DFT results

Calculations on KCdSb (space group P4/nmm, tetragonal) with r²SCAN+rVV10 yield an energy of formation of -0.51 eV/atom.
With r²SCAN+U, we obtain for HoCrO₄Br (space group P1̄, triclinic) (temperature: 300) a lattice thermal conductivity in its best direction at 300 K by the Boltzmann equation in r2SCAN+U of 2.50 W/(m K), a mean lattice thermal conductivity with one isotope of each element at 300 K by the Boltzmann equation in r2SCAN+U of 2.20 W/(m K), a share of the heat-carrying phonons' scattering that is by four-phonon collisions at 300 K by the Boltzmann equation in r2SCAN+U of 12.8 %, a free path beyond which half of the heat is carried at 300 K by the Boltzmann equation in r2SCAN+U of 18.5 nm, a lattice thermal conductivity along a at 300 K by the Boltzmann equation in r2SCAN+U of 1.94 W/(m K) and a lattice thermal conductivity along b at 300 K by the Boltzmann equation in r2SCAN+U of 2.50 W/(m K).
Calculations on La₂Hg₃Sn₃ (space group Pmmm, orthorhombic) with DFT (r2SCAN) yield a net moment of 0.00 μB/atom.
Calculations on YTa₃N₆ (103̄) (space group P2₁/m, monoclinic) with DFT (r2SCAN) yield an ionization energy of 5.27 eV.
With hybrid DFT (HSE06), we obtain for Ag₂MgSiO₄ (space group I4̄, tetragonal) a computed band gap of 2.36 eV.
Calculations on Ca₄Cu (space group Cmcm, orthorhombic) with DFT (r2SCAN) yield a volume of 35.4 Å³/atom.
In the lab, ZnGeN2 (alloy, P63mc) shows an electron mobility of 17 cm²/(V s) (film, 295 K, Hall mobility, Hall effect). With AMSET without the carriers' screening of phonons (r²SCAN's bands fitted to HSE06's, with spin-orbit coupling), we obtain for orthorhombic ZnGeN₂ (space group Pna2₁, orthorhombic) a mobility of electrons at 300 K by AMSET of 839 cm²/(V s), a peak power factor with electrons at 300 K by AMSET of 4.2 μW/(cm K²), a Seebeck coefficient with 10¹⁹ electrons per cm³ at 300 K by AMSET of -101 μV/K, a peak figure of merit with electrons at 300 K for an assumed lattice of 0.12, a mobility of electrons at 300 K by AMSET along the second-best axis of 827 cm²/(V s) and a rate at which polar phonons scatter electrons in the pure crystal at 300 K of 7.8 per ps.
Calculations on spinel Lu₂CdSe₄ with r²SCAN+rVV10 yield a bulk modulus of 63 GPa.
With DFT (r2SCAN), we obtain for Sc₂SiSe (100) (space group I4₁/amd, tetragonal) a work function of 4.13 eV.
With r²SCAN+U, we obtain for 12R-Cs₂NaCrF₆ a bulk modulus of 40 GPa.
Calculations on AgCuSnTe₃ (space group P2₁/m, monoclinic) with r²SCAN+rVV10 yield a bulk modulus of 42 GPa.
Calculations on AgCuHgSiS₄ (space group Pc, monoclinic) with DFT (r2SCAN) yield an energy of formation of -0.46 eV/atom.